DFT results

PET-MAD-S 1.6 (machine-learned potential) run on cubic GaAuHf (#216) finished: formation energy per atom = -0.49 eV atom⁻¹
r²SCAN+D3(BJ)-ATM run on orthorhombic GaAlAg2Pd4 (#47), 1 + 1 superlattice finished: formation energy per atom = -0.55 eV atom⁻¹
HSE run on tetragonal Nb2ZrN (#129) finished: formation energy per atom = -0.90 eV atom⁻¹
vdW-DF run on tetragonal AlGa3Ba (#107) (remark: doubtful: it includes the strain energy of another functional's geometry) finished: formation energy per atom = -0.44 eV atom⁻¹
GGA-PBEsol run on hexagonal Ir3Nb (#194) finished: formation energy per atom = -0.63 eV atom⁻¹
AM05 run on chalcopyrite CuInS2 (I-42d) finished: formation energy per atom = -0.46 eV atom⁻¹; vs experiment: formation enthalpy = -222 kJ/mol (give or take 0.034, from 902 to 1,110 K, by Knudsen-cell mass spectrometry)
r²SCAN+D3(BJ)-ATM run on rhombohedral Cu2Pd3 (#166) finished: formation energy per atom = -0.02 eV atom⁻¹
r²SCAN-L run on trigonal Hf4S2Se5Te (#156) (remark: doubtful: it includes the strain energy of another functional's geometry) finished: formation energy per atom = -1.48 eV atom⁻¹
MS2 run on lautite (CuAsS) (Pnma) (remark: doubtful: it includes the strain energy of another functional's geometry) finished: formation energy per atom = -0.13 eV atom⁻¹; vs experiment: formation enthalpy = -0.2215 eV/atom (298 K, EMF with Cu+ solid electrolyte)
GGA-PBEsol run on PdAuIn3 (P2/c), 2 + 2 superlattice finished: formation energy per atom = -0.33 eV atom⁻¹
GGA-PBEsol run on monoclinic BiIn2Cd2SbSe2 (#6), 2 + 2 superlattice finished: formation energy per atom = -0.25 eV atom⁻¹
r²SCAN run on rhombohedral SnCu5 (#155) finished: formation energy per atom = 0.05 eV atom⁻¹
SCAN run on Ag2ScInS4 (I-4), 1 + 1 superlattice (remark: doubtful: it includes the strain energy of another functional's geometry) finished: formation energy per atom = -0.94 eV atom⁻¹
GGA-PBEsol run on monoclinic BiRh2SbS2 (#4), 4 + 4 superlattice finished: formation energy per atom = -0.56 eV atom⁻¹
WC run on monoclinic HfRbCsF4Br2 (#8), 1 + 1 superlattice (remark: doubtful: it includes the strain energy of another functional's geometry) finished: formation energy per atom = -3.04 eV atom⁻¹
GGA-PBEsol run on orthorhombic RuCoFeCr (#25), 4 + 4 superlattice (remark: doubtful) finished: formation energy per atom = 0.07 eV atom⁻¹